{"compound": "MgGeO3", "space_group": "C2/m, #12", "observed": "MgGeO3 (Pbca): optical gap = 5.68 eV (polycrystal, 295 K, diffuse reflectance)", "method": "r²SCAN", "theoretical minimum direct band gap [eV]": 3.70}
{"compound": "K3Hg(NO2)4(NO3)", "space_group": "Pnma, #62", "method": "HSE", "theoretical minimum direct band gap [eV]": 4.22}
{"compound": "CuZnMnGaO4", "space_group": "I-4, #82", "method": "HSEsol", "theoretical minimum direct band gap [eV]": 0.68, "volumetric mass density [g/cm^3]": 5.56, "E_compound − E_competing phases [meV atom⁻¹]": 154}
{"compound": "vanadium oxide VO", "space_group": "Cmcm, #63", "method": "r²SCAN+U", "theoretical minimum direct band gap [eV]": 2.43}
{"compound": "CaZnOTe", "space_group": "P6_3mc, #186", "method": "HSE", "theoretical minimum direct band gap [eV]": 2.53}
{"compound": "BaMn4As2Te2", "space_group": "I4/mmm", "method": "HSE", "theoretical minimum direct band gap [eV]": 1.31, "theoretical band gap including spin-orbit coupling [eV]": 1.21}
{"compound": "cobalt iron osmium oxide Co2FeOsO6", "space_group": "R3, #146", "method": "r²SCAN+U", "theoretical minimum direct band gap [eV]": 1.53}
{"compound": "magnesium molybdenum oxide MgMo2O4", "space_group": "Fd-3m, #227", "method": "r²SCAN+U", "theoretical minimum direct band gap [eV]": 3.36}
{"compound": "cristobalite-like BPO4", "method": "HSE", "theoretical minimum direct band gap [eV]": 9.90}
{"compound": "Be2PN3", "space_group": "Cmc2_1, #36", "method": "HSE", "theoretical minimum direct band gap [eV]": 6.49, "volumetric mass density [g/cm^3]": 3.25, "E_compound − E_competing phases [meV atom⁻¹]": -160}
{"compound": "Ca2B6O11", "space_group": "P4bm", "method": "HSE", "theoretical minimum direct band gap [eV]": 8.73}
{"compound": "MgScAlHfO6", "space_group": "R3, #146", "method": "HSE", "theoretical minimum direct band gap [eV]": 6.86}
{"compound": "Cu2MgSiTeSe3", "space_group": "Cm, #8", "method": "HSE", "theoretical minimum direct band gap [eV]": 1.78}
{"compound": "WSbO5", "space_group": "P1, #1", "method": "r²SCAN+rVV10", "theoretical minimum direct band gap [eV]": 2.13}
{"compound": "ordered In0.5Al0.5SiS3", "space_group": "I4/mcm, #140", "method": "HSE", "theoretical minimum direct band gap [eV]": 3.12}
{"compound": "Sc4BN5", "space_group": "Ama2", "method": "r²SCAN", "theoretical minimum direct band gap [eV]": 0.41}